cadmium-doped InP with a dopant concentration of 1×10¹³ cm⁻³ under an applied strain of +0.6%
functional: VASP (r²SCAN)
binding energy: 42.1 meV
rms radius: 2.42 nm
freeze-out temperature: 49.0 K

NiBe4Al [#216]
functional: BEEF-vdW
density: 3.67 g/cm³
states at Fermi level: 0.22 per eV per atom

hexagonal Be3N2
functional: r²SCAN+rVV10
formation energy: -1.2 eV/atom
experiment: formation enthalpy -136.5 kcal/mol, or -1.184 eV/atom (β, hexagonal, 298 K)

LiMgHfPd [#129]
functional: r²SCAN
density: 7.37 g/cm³
energy above competing phases: 52 meV/atom
cohesive energy: 3.83 eV/atom
states at Fermi level: 0.40 per eV per atom

PbTiF6 [#166]
functional: r²SCAN
density: 5.79 g/cm³
energy above competing phases: -24 meV/atom
cohesive energy: 4.88 eV/atom

Al–vacancy pair in polar HfO2 (four-coordinated vacancy site, Δμ(O) = −3 eV)
functional: VASP (PBEsol, Makov-Payne)
relaxation energy of the first electron: 1.13 eV
optical depth of the first electron: 2.59 eV
correlation energy U: 0.148 eV

0.5-µm-thick AlGa2InAs4 layer doped at 1 × 10¹⁵ cm⁻³
functional: golden-rule ionisation rates on PBE orbitals with energies matched to HSE06
electrons' ionisation threshold: 3.15 eV

Ba2LaNbO5(O2) [#42], treated as non-magnetic
functional: r²SCAN
calculated least direct gap: 2.97 eV

N-doped V Σ5(310) grain boundary
functional: GGA-PBE
boundary energy: 0.834 J/m²
segregation energy: -0.574 eV per solute
embrittling potency: -0.220 eV per solute
segregation energy of the least bound solute: -0.574 eV

SmPd2Au3 [#20]
functional: r²SCAN
formation energy: -0.7 eV/atom

Sc2NiGa8 [#123]
functional: r²SCAN
density: 6.56 g/cm³
energy above competing phases: -4 meV/atom
cohesive energy: 3.71 eV/atom
states at Fermi level: 0.29 per eV per atom

YTeS [#64]
functional: r²SCAN
formation energy: -1.7 eV/atom

MoO3 [Ama2]
functional: r²SCAN+rVV10
density: 4.83 g/cm³
energy above competing phases: 30 meV/atom
cohesive energy: 5.70 eV/atom
experiment: MoO3 (molybdite, Pnma): density 4.72 g/cm³ (calculated from X-ray cell); MoO3 (orthorhombic, Pnma): cohesive energy 2136 kJ/mol (atomization energy at 0 K)

Ta-doped WS2 (10^20.3 cm⁻³) grown at 1100 °C with an anion share of 0.87
functional: our DFT code (r²SCAN)
remark: in holes, at the solubility limit
log10 of the doping limit per cm³: 20.82

TbRhP [P-6m2], (10-11) surface
functional: RPBE
adsorption energy of C by RPBE: 2.77 eV

TiNI [#166]
functional: r²SCAN+D4
density: 5.61 g/cm³
energy above competing phases: 121 meV/atom
states at Fermi level: 0.18 per eV per atom

La3InB [#221]
functional: r²SCAN+rVV10
volume: 30 Å³/atom

Sr2Au3TaO6 [#182]
functional: the study of doping limits (r²SCAN, against HSE06's band edges)
p-type doping limit above the valence-band top: 0.36 eV
n-type doping limit below the conduction-band bottom: 1.64 eV

smithsonite (ZnCO3) [#167]
functional: a hybrid's calculation of manganese's light (HSE06 ΔSCF on r²SCAN+U's structure, scaled to measurement)
energy of Mn²⁺'s emission: 1.89 eV

NpGeS [#59]
functional: r²SCAN
remark: the magnetic order is undecided
net magnetic moment: 0.0 μB/atom

0.95-µm-thick Ga2AsP layer doped at 1 × 10¹⁵ cm⁻³
functional: VASP (mBJ)
breakdown voltage: 44.9 V
electrons' ionisation threshold: 3.16 eV
electrons' drift velocity at breakdown: 0.570 10⁷ cm/s

alpha-ThSi2 (105)
functional: r²SCAN+rVV10
work function: 3.6 eV

Ba3PdO (11-26) [#167]
functional: r²SCAN+rVV10
work function: 2.4 eV

Cu deposited on Pd(100) at 300 K and 0.02 ML/s
functional: VASP (PBE)
descent barrier: 0.515 eV
log10 of the islands per cm²: 13.24
seed left bare at 1 ML: 5.66 %
atoms swapped into the seed: 0.0 %

olivine-type Na2ZnCl4
functional: r²SCAN
hole self-trapping energy: 0.98 eV
depth of the self-trapped hole's level: 2.90 eV

Ti on ZnS-capped GaP(110) (cap thickness: 3 atomic layers)
functional: GGA-PBEsol
log10 of the density of mid-gap states: 13.10 per eV and cm²
work of separation: 1.18 J/m²

1250 °C-annealed AlN with a GaN content of 2% and magnesium doping of 10^15.2 cm⁻³ (growth conditions: 1250 °C, anion share 1, 10^0 bar hydrogen)
functional: VASP (PBEsol with hybrid band edges)
remark: hydrogen from H2 or its compound with the anion, whichever gives it the lower chemical potential
acceptor level: 1.20 eV

Rb2Pb2O3 [I213], N on O's site
functional: r²SCAN, against HSE06's band edges
defect's deepest level, from the nearer band edge: 0.91 eV
defect's donor level, below the conduction-band bottom: 2.55 eV
defect's acceptor level, above the valence-band top: 0.91 eV

Cd primary knock-on atom in GaSb strained by −1.5%
functional: VASP (LDA)
displacement threshold: 6.54 eV
least electron energy that displaces: 266 keV
energy of the Frenkel pair: 2.59 eV
barrier against return: 0.275 eV

Ti5SbTe2 (101) [#140]
functional: r²SCAN
surface energy: 0.7 J/m2

LaRhGe [#62]
functional: GGA-PBEsol
volume: 20 Å³/atom

PrIrGe [#129]
functional: r²SCAN
remark: 4f moments left out
net magnetic moment: 0.0 μB/atom